Volume: calculated and measured

Heusler LiAg2In: calculated: LDA 16.53 Å³/atom; HSE06 18.03 Å³/atom; r2SCAN 17.74 Å³/atom; PBEsol 17.21 Å³/atom; PBE 18.32 Å³/atom; WC 17.29 Å³/atom; CHGNet 0.3.0 (machine-learned potential) 18.38 Å³/atom; AM05 17.43 Å³/atom | experiment: 17.72 Å³/atom (diffraction)
Cu2C3N3H3I2 (Cmc21): calculated: r2SCAN 16.01 Å³/atom | experiment: 15.79 Å³/atom (150 K, diffraction)
C22H16N2O2 (P-1): calculated: r2SCAN+rVV10 8.72 Å³/atom | experiment: 9.08 Å³/atom (123 K, diffraction)
TaO2 (I41/a): calculated: r2SCAN+SOC 11.7 Å³/atom; PET-OMat-S (machine-learned potential) 11.99 Å³/atom; HSE06 11.67 Å³/atom; r2SCAN+D3(BJ) 11.64 Å³/atom; r2SCAN 11.71 Å³/atom; MACE-MPA-0 (machine-learned potential) 11.96 Å³/atom; PBEsol 11.57 Å³/atom; HSEsol 11.46 Å³/atom | experiment: 11.31 Å³/atom (diffraction)
C5H6N4OS (C2/c): calculated: r2SCAN+rVV10 10.01 Å³/atom | experiment: 10.54 Å³/atom (diffraction)
argyrodite Ag8GeS6: calculated: LAK 21.99 Å³/atom; r2SCANh 20.18 Å³/atom; r2SCAN+rVV10 19.6 Å³/atom; r2SCAN+D4 19.7 Å³/atom; r2SCAN+D3 19.55 Å³/atom; HSE06 20.63 Å³/atom; PBE0 20.58 Å³/atom; r2SCAN 20.13 Å³/atom | experiment: 19.99 Å³/atom (diffraction)
rock-salt LiCl (Fm-3m): calculated: PBE0 16.7 Å³/atom; PBEsol 16.22 Å³/atom; r2SCAN 16.7 Å³/atom; PBE 17.07 Å³/atom; r2SCAN, at 300 K with vibrations 17.54 Å³/atom; rev-vdW-DF2 16.66 Å³/atom; MS2 16.44 Å³/atom; LDA 15.31 Å³/atom | experiment: 17.00 Å³/atom (diffraction)
NaCoZr2F11 (C2/m): calculated: PET-OMat-S (machine-learned potential) 14.75 Å³/atom; PBE 14.69 Å³/atom; PBE+U 14.74 Å³/atom; r2SCAN+U 14.26 Å³/atom; PBEsol 14.15 Å³/atom | experiment: 13.98 Å³/atom (293 K, diffraction)
trirutile-type Li2MoF6: calculated: r2SCAN+U 11.05 Å³/atom; PBEsol 11.1 Å³/atom; MACE-MPA-0 (machine-learned potential) 11.96 Å³/atom; r2SCAN+U+rVV10 10.84 Å³/atom; r2SCAN 11.03 Å³/atom | experiment: 11.21 Å³/atom (diffraction)
Na2PtO2 (Immm): calculated: PBE 14.12 Å³/atom; rev-vdW-DF2 13.82 Å³/atom; PBEsol 13.61 Å³/atom; r2SCAN+rVV10 13.32 Å³/atom; HSE06 13.62 Å³/atom; LDA 12.93 Å³/atom; r2SCAN 13.52 Å³/atom; PET-OMAD-S (machine-learned potential) 13.63 Å³/atom | experiment: 13.71 Å³/atom (diffraction)
C10H8Br2N2Pd (C2/c): calculated: r2SCAN+rVV10 11.48 Å³/atom | experiment: 11.84 Å³/atom (150 K, diffraction)
C6H12N2O7Te (P-1): calculated: r2SCAN+rVV10 8.95 Å³/atom | experiment: 9.31 Å³/atom (120 K, diffraction)